Cs3CuSnTe4 (P212121) was studied in r2SCAN meta-GGA, where its net magnetic moment equals 0.00 μB/atom.

ordered Rb₀.₇₅Li₀.₂₅Cl (R3̄c, No. 167) was studied in r2SCAN+rVV10, where its bulk modulus equals 19 GPa.

Within r2SCAN+U, CuCrO2 (R-3m) is found to have a bulk modulus of 170 GPa. Experiment gives it a bulk modulus of 156.7 GPa (powder, high-pressure X-ray diffraction).

Ag₃Au₂In (R32, No. 155) was studied in r2SCAN meta-GGA, where its root-mean-square Fermi velocity equals 11.25 10⁵ m/s, its plasma frequency along a equals 7.41 eV, its plasma frequency along b equals 7.41 eV and its plasma frequency along c equals 7.77 eV.

A (010) slab of marcasite-type RuP₂ was studied in r2SCAN meta-GGA, where its surface energy equals 1.72 J/m2.

Within r2SCANh, of the electrons alone, at long wavelengths, NaBiTi₂O₆ (R3, No. 146) is found to have a birefringence of 0.203 and a refractive index of 2.352. Experimentally, Na0.5Bi0.5TiO3 (alloy, R3c) has a refractive index of 2.346 (film, at 2066 nm, ellipsometry).

Within r2SCAN meta-GGA, Ca2PO3N (Pnma) is found to have a density of 3.33 g/cm³, an energy above competing phases of -21 meV/atom and a cohesive energy of 5.63 eV/atom.

YAlN2 (I-42d) was studied in HSE06 hybrid DFT, where its theoretical band gap equals 4.03 eV.

Within r2SCAN meta-GGA, CaNd₃Te₄ (R3̄m, No. 166) is found to have a contrast of the reflectance between polarisations at 555 nm of 1 points.

Within r2SCAN+U, PbV₂O₆ (C2/m, No. 12) is found to have a density of 4.89 g/cm³ and an energy above competing phases of 16 meV/atom. Measurements on PbV2O6 (Pnma) find a density of 5.88 g/cm³.

Ba2PN3 (Cmce) (wavelength: 248, thickness: 2000, diameter: 50, bias: 3, gap: HSE06, bands: semilocal) was studied in AMSET (on r2SCAN's bands), where its mobility of electrons in the photodiode equals 16.0 cm²/(V s) and its mobility of holes in the photodiode equals 6.9 cm²/(V s).

Within r2SCAN meta-GGA, NaInSn₂P₄ (I4̄, No. 82) is found to have a formation energy of -0.18 eV/atom.